| compound | space group | method | volume [Å³ per atom] | expt. |
|---|---|---|---|---|
| L12 AuAg3 | Pm-3m | EAM (force field) | 17 | - |
| AgAu4In5 | Pm | r2SCAN | 22 | - |
| Y2ScGaN4 | Cm | r2SCAN | 13 | - |
| ScGaN2 | Cm | PET-MAD-S 1.6 (machine-learned potential) | 12 | - |
| Mg2SiGeO6 | Cm | PBEsol | 10 | - |
| TiSnSe4 | C2/m | PBE+D3(BJ) | 23 | - |
| Cs2InAlBr4Cl2 | I4/mmm | SevenNet-0+D3(BJ) (machine-learned potential) | 34 | - |
| marcasite iron ditelluride | Pnnm | PET-OMat-S (machine-learned potential) | 21 | volume 21.44 Å³/atom (diffraction) |
| In4N3Br2Cl | Cm | PBEsol | 22 | - |
| In3AlGa2S3Se3 | Cm | PET-OMat-S+D3(BJ) (machine-learned potential) | 25 | - |
| Sc4AlInN6 | Pmmn | PET-MAD-S 1.6 (machine-learned potential) | 11 | - |
| B2NP | R3m | PBEsol | 9 | - |
| layered LiMoO2 | R-3m | PBEsol | 9 | - |
| Al2B4N3P3 | Cm | PBEsol | 13 | - |
| SnGe4Si | P3m1 | r2SCAN+D3(BJ)-ATM | 24 | - |
| GeSn3O8 | R3m | rigid-ion Morse (force field) | 27 | - |
| GaAlSb2 | R3m | PBEsol | 29 | - |
| orthorhombic zinc monoantimonide | - | PBE | 25 | volume 24.41 Å³/atom (diffraction) |
| GeSb2Te4 | R-3m | PBEsol | 29 | - |
| delta′-niobium(III) nitride | - | PET-OMat-S (machine-learned potential) | 11 | volume 10.55 Å³/atom (diffraction) |
| MoO3 | Pm-3m | r2SCAN | 14 | MoO3 (Pnma): volume 12.69 Å³/atom (diffraction) |
| cubic dilithium sulfide | - | r2SCAN | 15 | volume 15.62 Å³/atom (diffraction) |
| ilmenite-type ZnSnO3 | R-3 | PBE+D3 | 12 | - |
| TaNbTe4Se4 | P2 | r2SCAN | 27 | - |
| Ga4P3N | P-43m | PBE | 18 | - |
| TiMoN2 | P63/mmc | PBE | 10 | - |
| BaCaZr2O6 | P4/mmm | PBEsol | 14 | - |
| KScHfSnO6 | Pm | PW91 | 14 | - |
| K3NaTe2O6 | P-3 | MACE-MPA-0 (machine-learned potential) | 19 | - |
| Ta3C2N | R32 | r2SCAN | 11 | - |
| Li3Ag | Fm-3m | PBEsol | 16 | - |
| WC-type molybdenum monophosphide | - | LDA | 14 | volume 14.35 Å³/atom (diffraction) |